DFT results

Task: estimate the r2SCAN+rVV10 result for FeVF6 in P2/c.
Answer: net magnetic moment μ 0.0 Bohr magnetons per atom

Task: estimate the r2SCAN+rVV10 result for KRh2Te2 in I4/mmm, no. 139.
Answer: volume 24 Å^3/atom

Q: What does G₀W₀@r2SCAN give for Cs2F6Hf in P-3m1, no. 164?
A: The offset of the lowest direct bandgap above the fundamental bandgap in one-shot GW before excitonic corrections is 0.00 eV.

Q: What does r2SCAN+rVV10 give for NiAs-type CuSn in P63/mmc?
A: The energy of the top of the occupied d states is -2.75 eV.

Q: What does r2SCAN+U give for FeKO5Y2 in Immm, no. 71?
A: The net magnetic moment μ is 0.0 Bohr magnetons per atom.

Q: What does DFT-PBE give for P2Ta3Ti3 in Fmm2, no. 42?
A: The calculated band gap is 0.0 eV.

Task: estimate the DFT-PBE result for K2PdO2 in Immm.
Answer: net magnetic moment μ 0.0 Bohr magnetons per atom

Task: estimate the DFT-r2SCAN result for MnFe3CoB5 in P21/m.
Answer: N(EF) 0.408 per eV per atom

Q: What does r2SCAN+D4 give for Cl10N5P5 in P1, no. 1?
A: The volume is 23 Å^3/atom.
As measured, Cl10N5P5 (Pnma) has a volume of 22.48 Å³/atom (120 K, diffraction).

Q: What does the learned potential PET-MAD give for B2CTi2Zr in Cmmm, no. 65?
A: The energy of the lowest-lying other structure found minus that of the crystal (machine-learning interatomic potential at its own optimised geometries) is 238 meV/atom.

Task: estimate the DFT-r2SCAN result for AuBi4S3Te5 in R3m, no. 160.
Answer: volume 31 Å^3/atom

Q: What does DFT-r2SCAN give for Hf3Ta2Ge3C in I-42m?
A: The volume is 17 Å^3/atom.

Q: What does DFT-r2SCAN give for C5TiW4 in R-3m, no. 166 (no spin)?
A: The formation energy is -0.3 eV/atom.

Q: What does DFT-HSE06 give for Hf2Mg3S8Ta2 in Cm, no. 8?
A: The calculated band gap is 0.7 eV.

Task: estimate the DFT-HSE06 result for AsBaKPd in Pnma, no. 62.
Answer: calculated minimum vertical gap between the valence and conduction bands 0.76 eV

Task: estimate the B3LYP result for S4Sc2Zn thiospinel.
Answer: formation energy -1.9 eV/atom